Q: What does GW (G0W0 from PBE) give for ScNbP2Br2 (space group Pm, no. 6)?
A: The calculated minimum vertical band gap is 1.362 eV.

Q: What does optB88-vdW give for GaAlO3 (space group Cm, no. 8) (+2% (001) biaxial strain)?
A: The calculated minimum vertical band gap is 3.069 eV.
In the lab, GaAlO3 (alloy, R-3c) shows a band gap of 6.45 eV (film, XPS energy-loss onset).

Q: What does HSE06 give for NaLi2CuTiSe4 (space group P-42m, no. 111) (at 2 GPa)?
A: The calculated minimum vertical band gap is 2.983 eV.

Task: estimate the LDA result for ruthenium tetraoxide (RuO4) (space group C2/c, no. 15) (uniaxial strain ε = +1.6% along [001]).
Answer: calculated minimum vertical band gap 2.392 eV

Q: What does HSE06 give for MoSeTe (space group P-6m2, no. 187) (uniaxial strain ε = +2.25% along [1-100])?
A: The calculated minimum vertical band gap is 0.949 eV.

Q: What does HSE06 give for PIN (Pb2InNbO6) (space group Pmm2, no. 25) (with the lattice vectors of Pb2InVO6)?
A: The calculated minimum vertical band gap is 3.436 eV.

Q: What does GW (G0W0 from LDA) give for CsCl-type CsI (space group Pm-3m) (-1.2% biaxial strain in the (110) plane)?
A: The calculated minimum vertical band gap is 5.591 eV.
As measured, unstrained CsI (Pm-3m) has a band gap of 6.2 eV.

Q: What does PBEsol give for MgZnO2 (space group Pmmn, no. 59) (-1% (010) biaxial strain)?
A: The calculated minimum vertical band gap is 2.871 eV.
When MgZnO2 (alloy, P63mc) is measured, the band gap is 4.5 eV (film).